We ran GGA-PBEsol on CuAuIn4 in P4/mmm, no. 123 and found that its average DOS within approximately ±0.2 eV of the Fermi level is 0.338 states/eV per atom.
We ran HSE on cubic titanium trialuminide (-0.5% isotropic strain within the (001) plane) and found that its average DOS within approximately ±0.2 eV of the Fermi level is 0.489 states/eV per atom, its mean magnitude of the group velocity on the Fermi surface is 5.859 10⁵ m/s, its strain energy is 0.509 meV per atom and its mean in-plane stress σ_∥ (positive = tensile) is -1.137 GPa.
When unstrained In (I4/mmm) is measured, the plasma energy is 10.9 eV (unrestricted Drude plus two-Lorentz fit). We ran r²SCAN+SOC on In (indium metal) in I4/mmm, no. 139 (uniaxially strained by +0.8% along [110]) and found that its average DOS within approximately ±0.2 eV of the Fermi level is 0.402 states/eV per atom, its mean magnitude of the group velocity on the Fermi surface is 16.37 10⁵ m/s, its direction-averaged Drude plasma frequency is 10.48 eV and its orientationally averaged ρλ figure of merit is 7.624 10⁻¹⁶ Ω m².
We ran DFT-LDA on VS in P-6m2 and found that its average DOS within approximately ±0.2 eV of the Fermi level is 0.702 states/eV per atom and its mean magnitude of the group velocity on the Fermi surface is 3.685 10⁵ m/s.
We ran GGA-PBEsol on TiCu3 in Fm-3m, no. 225 and found that its average DOS within approximately ±0.2 eV of the Fermi level is 0.731 states/eV per atom, its mean magnitude of the group velocity on the Fermi surface is 3.340 10⁵ m/s, its Hill-averaged shear modulus G_H is 45.08 GPa, its Hill-averaged Young's modulus is 123.7 GPa, its elastic stiffness c11 is 175.9 GPa and its elastic stiffness c12 is 153.4 GPa.
We ran GGA-PBEsol on Co5Ir in C2/m and found that its average DOS within approximately ±0.2 eV of the Fermi level is 1.314 states/eV per atom, its spin polarization P close to the Fermi level is -40.96 %, its Hill-averaged shear modulus G_H is 125.2 GPa, its Hill-averaged Young's modulus is 320.9 GPa, its maximum local spin moment is 1.676 Bohr magnetons and its Voigt-Reuss-Hill Poisson ratio ν_VRH is 0.281.
When CaRhSiN in P4/nmm, no. 129 is calculated with TPSS, the average DOS within approximately ±0.2 eV of the Fermi level is 0.163 states/eV per atom.
When MgHfPd2 in Fm-3m, no. 225 is calculated with HSE, the average DOS within approximately ±0.2 eV of the Fermi level is 0.421 states/eV per atom and the mean magnitude of the group velocity on the Fermi surface is 7.895 10⁵ m/s.
We ran GGA-PBEsol on NbCo3Al2 in P4/mmm, no. 123 (at 20 GPa) and found that its average DOS within approximately ±0.2 eV of the Fermi level is 0.463 states/eV per atom.
When NiCu2Sn4 in C2/m, no. 12 (uniaxially strained by +2% along [001]) is calculated with r²SCAN+rVV10, the average DOS within approximately ±0.2 eV of the Fermi level is 0.338 states/eV per atom, the strain energy is 2.605 meV per atom and the σ (uniaxial, tension positive) is 2.068 GPa.
We ran DFT-LDA on Ag2CdVTe4 in I-42m and found that its average DOS within approximately ±0.2 eV of the Fermi level is 0.422 states/eV per atom, its spin polarization P close to the Fermi level is 96.85 % and its maximum local spin moment is 1.155 Bohr magnetons.
We ran HSE on VTi2SiC4 in P3m1 (-1% uniaxial strain along [11-20]) and found that its average DOS within approximately ±0.2 eV of the Fermi level is 0.199 states/eV per atom, its strain energy is 0.987 meV per atom and its σ (uniaxial, tension positive) is -2.689 GPa.